Computed values

PrH2I (R-3m, #166)
functional: HSE06 hybrid DFT
remark: 4f levels left out
calculated band gap: 2.4 eV

Ca8GaAl2 (C2/m, #12)
functional: r2SCAN meta-GGA
net moment: 0.1 μB per atom

Pt2AuIn4 (R-3m, #166)
functional: r2SCAN meta-GGA
electrons per atom (filled shells, Pt 5d): 9.1
band centre from the Fermi level (filled shells, Pt 5d): -3.38 eV
electrons per atom (filled shells, Au 5d): 9.6
band centre from the Fermi level (filled shells, Au 5d): -4.75 eV
electrons per atom (filled shells, In 5s): 1.2
band centre from the Fermi level (filled shells, In 5s): -5.57 eV

La2Pd4InGa3 (P-4m2, #115)
functional: r2SCAN meta-GGA
absorption of a small sphere in water (400 to 700 nm): 29 μm²/μm³
absorption of a small sphere in water (700 to 1350 nm): 4.9 μm²/μm³

C3H10N2O2 (Pna2_1, #33)
functional: r²SCAN+rVV10
volume: 8 Å³ per atom
observed: volume 8.78 Å³/atom (100 K, diffraction)

Mn3Co (P4/mmm, #123)
functional: r2SCAN meta-GGA
field gradient Vzz (Co): 1.76 ×10²¹ V/m²
field gradient's asymmetry (Co): 0.00
quadrupole coupling size (Co): 17.9 MHz
highest NQR line (Co): 3.84 MHz

CaMg6Cu6 (Immm, #71)
functional: r2SCAN meta-GGA
electrons per atom (filled shells, Cu 3d): 9.8
band centre from the Fermi level (filled shells, Cu 3d): -3.10 eV

PuHCl5 (C2/c, #15)
functional: r²SCAN+rVV10
sizes of spin moments (with spin-orbit coupling, Pu): 3.67 μB
net spin moment (with spin-orbit coupling): 3.85 μB per formula unit

K2FeF5 (C2/m)
functional: r²SCAN+U
electron mass (along b): 21 m_e

URh2B2C (I4/mmm, #139)
functional: r2SCAN meta-GGA
absorption of a small sphere in water (400 to 700 nm): 13 μm²/μm³
absorption of a small sphere in water (700 to 1350 nm): 4.0 μm²/μm³

praseodymium cuprate (Pr2CuO4) (Cmce, #64)
functional: r2SCAN meta-GGA
remark: 4f levels left out
calculated band gap: 0.9 eV

PtTe5 (Cmmm, #65)
functional: r²SCAN+rVV10
remark: elastically unstable
elastic constant (C11): 98.4 GPa
elastic constant (C12): 18.1 GPa
elastic constant (C13): 10.1 GPa
elastic constant (C22): 30.7 GPa
elastic constant (C23): 3.6 GPa
elastic constant (C33): 165 GPa

Hf3In4 (P4/mbm, #127)
functional: r2SCAN meta-GGA
states at the Fermi level: 0.70 per eV per atom

CsFe2SnCl8 (C2/m, #12)
functional: r²SCAN+U+rVV10
field gradient Vzz (Sn): -6.16 ×10²¹ V/m²
field gradient's asymmetry (Sn): 0.52

Cs2HgGaI3 (Immm, #71)
functional: r²SCAN+rVV10
states at the Fermi level: 0.016 per eV per atom

Mg2NbRh3 (P-3m1)
functional: r2SCAN meta-GGA
shear modulus: 81.5 GPa
Young's modulus: 211 GPa
Poisson ratio: 0.29
density: 8.27 g/cm³
hydrostatic bulk modulus: 170 GPa
universal anisotropy index: 0.03

CuZn2 (Cmcm, #63)
functional: r2SCAN meta-GGA
resistivity times mean free path along worst axis: 8.41 ×10⁻¹⁶ Ω m²

Cs3AcTh2Te6 (C2/m, #12)
functional: r²SCAN+rVV10
mean Bader charge (Cs): 0.73 e
mean Bader charge (Ac): 1.79 e
mean Bader charge (Th): 1.92 e
mean Bader charge (Te): -1.30 e

RbKSn2Br6 (R3, #146)
functional: r²SCAN+rVV10
mean electron mass: 1.00 electron masses

Pt2Zn3In2 (P6_3/mmc, #194)
functional: r2SCAN meta-GGA
width of hyperbolic range: 0.00 eV
mean interband ε2 from 800 to 2500 nm: 40

Zr4CuZn (P4/mcc)
functional: r2SCAN meta-GGA
reflectance (450 nm): 53 %
reflectance (550 nm): 59 %
reflectance (633 nm): 62 %
reflectance (650 nm): 63 %

Y5In2Ge2 (Cmce)
functional: r2SCAN meta-GGA
permittivity at 633 nm (ε1): 0.77
permittivity at 633 nm (ε2): 14

LiLaOS (P4/nmm, #129)
functional: r2SCAN meta-GGA
quadrupole coupling size (La): 44.2 MHz
highest NQR line (La): 9.48 MHz
field gradient Vzz (O): 0.78 ×10²¹ V/m²
field gradient's asymmetry (O): 0.00
quadrupole coupling size (O): 0.485 MHz
highest NQR line (O): 0.146 MHz

Am(HF)(BF4)2F (P2_1/m, #11)
functional: r2SCAN meta-GGA
other spins edge below the valence band top: 3.25 eV
other spins edge above the conduction band bottom: 2.58 eV

WRh6Pt2 (C2/m, #12)
functional: r2SCAN meta-GGA
mean interband ε2 from 800 to 2500 nm: 103

Zr2AuAl2 (C2/m, #12)
functional: r2SCAN meta-GGA
colour CIELAB (L*): 75
colour CIELAB (a*): 3
colour CIELAB (b*): 3
colour CIELAB (C*): 5

ReClF3 (P-1, #2)
functional: r²SCAN+rVV10
energy above hull: 1 meV/atom
cohesive energy: 4.33 eV/atom
density: 5.46 g/cm³
formation energy with spin-orbit coupling: -1.919 eV/atom

SrCaGaGeN (P21/m)
functional: GW (G0W0 from HSE06)
calculated least direct gap: 1.64 eV
quasiparticle weight at valence top: 0.77
quasiparticle weight at conduction bottom: 0.78
calculated band gap with spin-orbit coupling: 0.82 eV
calculated least direct gap with spin-orbit coupling: 1.64 eV

Sr2Pt2Ga3Sn (Cm)
functional: r2SCAN meta-GGA
resistivity times mean free path along worst axis: 23.7 ×10⁻¹⁶ Ω m²

Ag2Zn4Ga (C2/m)
functional: r2SCAN meta-GGA
colour CIELAB (L*): 87
colour CIELAB (a*): 1
colour CIELAB (b*): -1
colour CIELAB (C*): 1

Mg3Nb2O8 (Cmce, #64)
functional: HSE06 hybrid DFT
calculated band gap: 6.1 eV

zirconium dialuminide (ZrAl2) (P6_3/mmc, #194)
functional: r2SCAN meta-GGA
states at the Fermi level per eV per atom of its element (Zr 4d): 0.59
states at the Fermi level per eV per atom of its element (Al 3p): 0.038